Simulation summary

Crystal	Space group	System	Theory	Remark	Result	measured
K6Si2O7	P21/c	neutral H interstitial, 30-atom cell	WC	-	net spin magnetisation per cell 0.993 μ_B; maximum local spin moment 0.440 μ_B	-
Ag2F	P-3m1	-	PET-MAD-S 1.6 (machine-learned potential)	-	mean atomic volume 15 Å³/atom	volume = 14.56 Å³/atom (diffraction)
Hf2CO(10-10) slab	R-3m, #166	4.7 Å film	GGA-PBEsol	-	surface energy per unit area 2.6 J m⁻²	-
ZnO (zinc oxide)	-	(10-10) slab, 8.4 Å film	RPBE+D3	doubtful: it includes the strain energy of another functional's geometry	surface energy per unit area 1.2 J m⁻²	-
NaK2Sb	P63mc, #186	-	GGA-PBEsol	-	mean atomic volume 38 Å³/atom	-
Nb (niobium)	-	(111) slab, 10.5 Å film	ADP (force field)	-	surface energy per unit area 2.0 J m⁻²	Nb (Im-3m): mean surface energy = 2.21 J/m² (at melting point, in vacuum, zero creep)
phenacite-type germanium nitride	-	neutral point defect N_i, 28-atom cell, Ge-rich	GGA-PBE	doubtful: it includes the strain energy of another functional's geometry	energy of formation 4.6 eV	-
AuAl	-	(100) film, about 13 Å thick	GGA-PBEsol	-	calculated electronic band gap 0.0 eV	-